HP3-silicon disulfide / MACE-MPA-0 (machine-learned potential) / formation energy from the elements -0.64 eV per atom; vs experiment: SiS2 (Ibam): formation enthalpy -250 kJ/mol (298 K, thermochemical tables)
ordered PtSeTe0.75S0.25 [No. 156] / vdW-DF2 (remark: doubtful: it includes the strain energy of another functional's geometry) / formation energy from the elements -0.07 eV per atom
manganese phosphorus trisulfide [No. 12], two-dimensional structure, 1-layer / SevenNet-0 (machine-learned potential) (remark: not the ground state; doubtful: it includes the strain energy of another functional's geometry) / formation energy from the elements -0.41 eV per atom
Rb2AgSb [No. 63] / PET-OMat-S (machine-learned potential) / formation energy from the elements -0.38 eV per atom